OFR2 run on Au5Cd (P-62m) finished: near-Fermi-level density of states (DOS, window half-width ≈ 0.2 eV) = 0.277 states/eV per atom
LDA run on SrYZn2Ga2 (P-3m1) finished: near-Fermi-level density of states (DOS, window half-width ≈ 0.2 eV) = 0.416 states/eV per atom
GGA-PBEsol run on Hf3V2C3N2 (I4/mmm) finished: near-Fermi-level density of states (DOS, window half-width ≈ 0.2 eV) = 0.472 states/eV per atom
AM05 run on Mg2Cu (P4/mmm) finished: near-Fermi-level density of states (DOS, window half-width ≈ 0.2 eV) = 0.387 states/eV per atom, ⟨vF⟩ = 9.227 10⁵ m/s
TM run on In2GaSbAs4 (I-42m), with the lattice vectors of In2GaAlAs4 finished: near-Fermi-level density of states (DOS, window half-width ≈ 0.2 eV) = 0.262 states/eV per atom
r2SCAN-L run on Zr3N (P6322), on the lattice of Ti3N finished: near-Fermi-level density of states (DOS, window half-width ≈ 0.2 eV) = 0.971 states/eV per atom
r²SCAN run on Nb3W3Ga2 (R32), ε_biax = +1.5% in the (11-20) plane finished: near-Fermi-level density of states (DOS, window half-width ≈ 0.2 eV) = 0.971 states/eV per atom
r²SCAN run on ScCuPb (P-62m), +1.6% (10-10) biaxial strain, out-of-plane dimension fixed finished: near-Fermi-level density of states (DOS, window half-width ≈ 0.2 eV) = 0.188 states/eV per atom, strain energy Es = 5.737 meV/atom, average in-plane stress (tensile positive) = 2.997 GPa
LDA run on BaPd2Ga (R-3m), -1.5% biaxial strain in the (0001) plane finished: near-Fermi-level density of states (DOS, window half-width ≈ 0.2 eV) = 0.462 states/eV per atom, ⟨vF⟩ = 5.159 10⁵ m/s
GGA-PBEsol run on Ba2NiPtRu2Ge4 (P-4m2), ε_biax = +0.75% in the (001) plane finished: near-Fermi-level density of states (DOS, window half-width ≈ 0.2 eV) = 0.426 states/eV per atom, average in-plane stress (tensile positive) = 0.794 GPa
r²SCAN run on Co5CuAl4 (P4/mmm), at 5 GPa finished: near-Fermi-level density of states (DOS, window half-width ≈ 0.2 eV) = 0.546 states/eV per atom, spin polarization P close to the Fermi level = -53.19 %, maximum spin magnetic moment on a single atom = 0.950 Bohr magnetons
HSE06+D3(BJ) run on As4Te3 (R-3m), on the lattice of As4Se3 finished: near-Fermi-level density of states (DOS, window half-width ≈ 0.2 eV) = 0.159 states/eV per atom
GGA-PBEsol run on Mo4Nb (I4/m), on the lattice of Mo4Cr finished: near-Fermi-level density of states (DOS, window half-width ≈ 0.2 eV) = 0.506 states/eV per atom
BEEF-vdW run on MnCo2Ga3 (P4/mmm), at 4 GPa finished: near-Fermi-level density of states (DOS, window half-width ≈ 0.2 eV) = 0.417 states/eV per atom, spin polarization P close to the Fermi level = -5.35 %, maximum spin magnetic moment on a single atom = 2.297 Bohr magnetons
rev-vdW-DF2 run on TaAl2 (P6422) finished: near-Fermi-level density of states (DOS, window half-width ≈ 0.2 eV) = 0.669 states/eV per atom
r²SCAN run on Y2CoNi4Si3 (P-4m2) finished: near-Fermi-level density of states (DOS, window half-width ≈ 0.2 eV) = 0.626 states/eV per atom, spin polarization P close to the Fermi level = -10.74 %, maximum spin magnetic moment on a single atom = 1.933 Bohr magnetons
r²SCAN run on ordered Ge0.8Si0.2C (Cm) finished: near-Fermi-level density of states (DOS, window half-width ≈ 0.2 eV) = 0.102 states/eV per atom
revTPSS run on ScPt5Sb (P4/mmm) finished: near-Fermi-level density of states (DOS, window half-width ≈ 0.2 eV) = 0.165 states/eV per atom
r²SCAN run on Al3S4 (Cmmm) finished: near-Fermi-level density of states (DOS, window half-width ≈ 0.2 eV) = 0.132 states/eV per atom, isotropic shear modulus μ (Hill approximation) = 54.08 GPa, Hill Young's modulus EH = 132.3 GPa, ν (Hill average) = 0.224, polycrystalline P-wave velocity = 7.325 km/s, transverse elastic wave velocity in the polycrystal = 4.371 km/s
GGA-PBEsol run on MnFe (Pm-3m) finished: near-Fermi-level density of states (DOS, window half-width ≈ 0.2 eV) = 1.081 states/eV per atom, ⟨vF⟩ = 3.319 10⁵ m/s, spin polarization P close to the Fermi level = 45.20 %, maximum spin magnetic moment on a single atom = 1.800 Bohr magnetons, energy relative to the CuPt-type phase = 59.21 meV/atom
HSE06 run on Mo2W3Ni (Amm2), under 8 GPa pressure finished: near-Fermi-level density of states (DOS, window half-width ≈ 0.2 eV) = 0.689 states/eV per atom
PBEsol+SOC run on CrNi5 (P4/mmm) finished: near-Fermi-level density of states (DOS, window half-width ≈ 0.2 eV) = 1.550 states/eV per atom, maximum spin magnetic moment on a single atom = 0.594 Bohr magnetons, highest atom-resolved orbital moment mL in absolute value = 0.043 Bohr magnetons
r²SCAN run on InAl2 (P-3m1) finished: near-Fermi-level density of states (DOS, window half-width ≈ 0.2 eV) = 0.406 states/eV per atom, ⟨vF⟩ = 13.59 10⁵ m/s
TPSS run on rhodium (Rh), +2% (110) biaxial strain, out-of-plane dimension fixed finished: near-Fermi-level density of states (DOS, window half-width ≈ 0.2 eV) = 1.420 states/eV per atom, ⟨vF⟩ = 5.677 10⁵ m/s, strain energy Es = 22.29 meV/atom, average in-plane stress (tensile positive) = 12.30 GPa
HSE06 run on ordered LuTe0.5S0.5 (R-3m) finished: near-Fermi-level density of states (DOS, window half-width ≈ 0.2 eV) = 0.229 states/eV per atom, ⟨vF⟩ = 4.175 10⁵ m/s
GGA-PBEsol run on 1T-palladium diselenide, -1% uniaxial strain parallel to [1-100] finished: near-Fermi-level density of states (DOS, window half-width ≈ 0.2 eV) = 0.410 states/eV per atom, ⟨vF⟩ = 5.739 10⁵ m/s, strain energy Es = 0.508 meV/atom, σ (uniaxial, tension positive) = -0.893 GPa
optB88-vdW run on HfCuGa2 (Cmcm), under 4 GPa pressure finished: near-Fermi-level density of states (DOS, window half-width ≈ 0.2 eV) = 0.450 states/eV per atom
rev-vdW-DF2 run on NbMoWSSe5 (Cm) finished: near-Fermi-level density of states (DOS, window half-width ≈ 0.2 eV) = 0.397 states/eV per atom
optB86b-vdW run on Nb3P4 (Immm) finished: near-Fermi-level density of states (DOS, window half-width ≈ 0.2 eV) = 0.438 states/eV per atom
r²SCAN run on La6Co2Pt (P-31m) finished: near-Fermi-level density of states (DOS, window half-width ≈ 0.2 eV) = 0.887 states/eV per atom, isotropic shear modulus μ (Hill approximation) = 6.94 GPa, Hill Young's modulus EH = 18.91 GPa, C11 = 47.57 GPa, C12 = 22.62 GPa, C13 = 11.41 GPa
r²SCAN run on ZnAuSb (P63mc), ε_biax = +1.5% in the (0001) plane finished: near-Fermi-level density of states (DOS, window half-width ≈ 0.2 eV) = 0.310 states/eV per atom
GGA-PBEsol run on L10 FePt (P4/mmm) finished: near-Fermi-level density of states (DOS, window half-width ≈ 0.2 eV) = 0.639 states/eV per atom, ⟨vF⟩ = 5.038 10⁵ m/s, spin polarization P close to the Fermi level = -35.83 %, maximum spin magnetic moment on a single atom = 2.834 Bohr magnetons, spin-orbit-induced magnetic anisotropy energy (positive for an easy axis) = 1.464 meV/atom, Ku = 17.51 MJ/m³; vs lab value: ordered moment = 2.8 μB (for Fe, by neutron diffraction, on a bulk sample); FePt (L1_0, P4/mmm): magnetic anisotropy constant = 6.6 MJ/m³ (uniaxial Ku)